Simulation summary

formula, space group, system, functional, remark, volume [Å³ per atom], measured
VS3, "Cmcm, no. 63", under 1 GPa, r²SCAN+D3(BJ), -, 16.1, -
IrPt2PdSi4, Pm, -2.4% uniaxial strain along [001], DFT-PBEsol, -, 14.5, -
NaCl-type thorium monosulfide, -, -, DFT-PBEsol, -, 22.6, volume = 22.80 Å³/atom (diffraction)
Ru2Sn3Pb, Fmm2, -, DFT-HSE06, -, 19.8, -
MgHg5S6, "C222, no. 21", -, PBEsol+D3, -, 24.3, -
SnGe2SeTe2, "Cm, no. 8", -1.5% axial strain in the [010] direction, PET-OMAD-S (machine-learned potential), -, 26.1, -
C3H5AuClN, "P2_1/m, no. 11", under 1 GPa, rVV10, -, 11.4, -
BeHgGe2As4, "Ama2, no. 40", -, PET-OMAD-S (machine-learned potential), -, 22.2, -
HfVBr6, "P-31m, no. 162", magnetic configuration: parallel, r²SCAN+D3(BJ), -, 30.2, -
ScIr2Ga, "Fm-3m, no. 225", -, mBEEF, -, 14.7, -
Sb2AlPAs2, "P3m1, no. 156", under 3 GPa, DFT-PBEsol, -, 25.6, -
C2I4O2Pt2, C2/c, at 2 GPa, rVV10, -, 25.4, -
CuRh2Se4, "Fd-3m, no. 227", -, DFT-r2SCAN, -, 19.6, -
Ti4Ru5Al, "P4/mmm, no. 123", -2.4% axial strain in the [100] direction, DFT-PBEsol, -, 13.7, -
FePt4Zn, "P4/mmm, no. 123", -1.5% (001) biaxial strain, DFT-PBEsol, -, 14.0, -
Mo2VReS8, "Imm2, no. 44", +1.2% (010) biaxial strain, r²SCAN+D3(BJ), -, 17.9, -
KNbO3, Pm-3m, -, DFT (LDA), -, 12.4, KNbO3 (P4mm): volume = 12.98 Å³/atom (diffraction)
Pd2CuSn, "Fm-3m, no. 225", -, BEEF-vdW, -, 16.2, -
C28H14O6, "P2_1/c, no. 14", under 8 GPa, rVV10, doubtful: the cell isn't fully relaxed, 7.7, C28H14O6 (P21/c) at ambient pressure: volume = 10.24 Å³/atom (diffraction)
PS2, "P-3m1, no. 164", -, SCAN+rVV10, -, 17.9, -
Ag3BiO4, "I-42m, no. 121", -, PET-OMat-S (machine-learned potential), -, 17.9, -
C6N6Te3, "P2_1/m, no. 11", -, rVV10, -, 16.5, -
Fe5WSi4, "P4/mmm, no. 123", -, r²SCAN+rVV10, -, 10.6, -
AlNbF8, "Amm2, no. 38", -, DFT-PBEsol, -, 14.2, -
Fe2CoNi3, "P2/m, no. 10", -, DFT-r2SCAN, -, 11.0, -
Co2B3, "P6_3/mmc, no. 194", -, DFT-HSE06, -, 7.8, -
Li2UO3, "C2/m, no. 12", -, DFT-PBEsol, -, 11.4, -
ZnGa2GeO6, "P-6m2, no. 187", -, r²SCAN+D3(BJ), -, 10.7, -
CdSn2O2I2, "C2/m, no. 12", -, DFT (LDA), -, 22.9, -
Ir8Ni, "I4/mmm, no. 139", +1.5% axial strain in the [100] direction, DFT-PBEsol, -, 13.8, -
KCO2H, "Cmcm, no. 63", -2% (100) biaxial strain, DFT-PBEsol, -, 13.3, -
CaSrTi2O6, I-42m, at 4 GPa, MACE-MPA-0 (machine-learned potential), -, 11.6, -